[PBEsol] In5GaAs3Sb3 (space group Pmm2, no. 25): volume = 30 Å³ per atom
[MACE-MPA-0 (machine-learned potential)] CoSc2As (space group Amm2, no. 38), (010) in-plane biaxial strain of -2.4%: volume = 17 Å³ per atom
[r2SCAN] NiPt2Lu (space group P4/mmm, no. 123): volume = 16 Å³ per atom
[rev-vdW-DF2] SO2 (space group P1): volume = 18 Å³ per atom; vs measured: SO2 (Aea2): volume = 18.45 Å³/atom (143 K, diffraction)
[r²SCAN+D3(BJ)] CTe2 (space group P4_2/mnm, no. 136): volume = 36 Å³ per atom
[PBEsol] Cr2CN (space group Pmmn, no. 59): volume = 8 Å³ per atom
[vdW-DF] cubic GeS (space group Fm-3m, no. 225), pressure: 2 GPa: volume = 21 Å³ per atom; vs measured: GeS (Pnma) at ambient pressure: volume = 20.54 Å³/atom (diffraction)
[r2SCAN] SbGaN2 (space group P-3m1): volume = 14 Å³ per atom
[r2SCAN] FeCeSrBaO6 (space group F-43m, no. 216): volume = 14 Å³ per atom
[PBEsol] TiHfPb2O6 (space group P4/mmm, no. 123), P4/mmm atomic arrangement with 33% mixed pairs: volume = 13 Å³ per atom
[r2SCAN] In2Ga2Te5Se (space group P1, no. 1): volume = 33 Å³ per atom
[r2SCAN] Nb2FePb3O9 (space group P-3m1, no. 164): volume = 13 Å³ per atom
[PBEsol] PbHg2S3 (space group P3m1) (remark: doubtful: two programs disagree under PBEsol): volume = 28 Å³ per atom
[r2SCAN] W2Ca3O7 (space group I4/mmm, no. 139): volume = 13 Å³ per atom
[r²SCAN+SOC] Hf2MoC2N (space group Imm2): volume = 12 Å³ per atom
[PET-OMat-S (machine-learned potential)] Ti3In5 (space group Pmmm): volume = 20 Å³ per atom
[rev-vdW-DF2] Nb4SiC5 (space group R3m, no. 160): volume = 13 Å³ per atom
[PET-OMat-S (machine-learned potential)] CdAg6Ge (space group P4/mmm, no. 123): volume = 18 Å³ per atom
[WC] SnSe (space group Pm-3m, no. 221): volume = 23 Å³ per atom; vs measured: SnSe (Fm-3m): volume = 27.27 Å³/atom (diffraction)
[r2SCAN] NiAs-type BaO: volume = 21 Å³ per atom
[PET-MAD-S 1.6 (machine-learned potential)] Ga2ZnY3 (space group I4/mmm, no. 139), I4/mmm atomic arrangement with 67% mixed pairs: volume = 23 Å³ per atom
[PBEsol] In5AlP5Sb (space group P3m1): volume = 26 Å³ per atom
[r²SCAN+rVV10] Al3Fe2 (space group I4/mmm, no. 139): volume = 12 Å³ per atom
[SevenNet-l3i5+D3(BJ) (machine-learned potential)] CdMgRb2F6 (space group Fm-3m, no. 225), (001) in-plane biaxial strain of -1%: volume = 15 Å³ per atom
[PBEsol] In3Cr2Hf3 (space group Immm, no. 71) (remark: not the ground state): volume = 19 Å³ per atom
[SevenNet-l3i5 (machine-learned potential)] SnCuPd2 (space group P4/mmm, no. 123): volume = 16 Å³ per atom
[MACE-MPA-0 (machine-learned potential)] PbVO3 (space group P21/m) (remark: doubtful: it relaxed to a cell whose proportions differ from the given one's by over 8%): volume = 17 Å³ per atom; vs measured: PbVO3 (P4mm): volume = 13.49 Å³/atom (293 K, diffraction)
[PBEsol] Cu2Ni2Al5Si3 (space group Fmm2): volume = 14 Å³ per atom
[SevenNet-0 (machine-learned potential)] CaOF (space group C2/m, no. 12): volume = 13 Å³ per atom
[PBEsol] Ag4Ni7 (space group C2/m, no. 12): volume = 13 Å³ per atom
[r²SCAN+D3(BJ)] β-V2O5 (space group P2_1/m, no. 11): volume = 11 Å³ per atom; vs measured: V2O5 (Pmmn): volume = 12.91 Å³/atom (diffraction)
[PBEsol] Pb6Sr2RaAs6 (space group P-31m, no. 162): volume = 31 Å³ per atom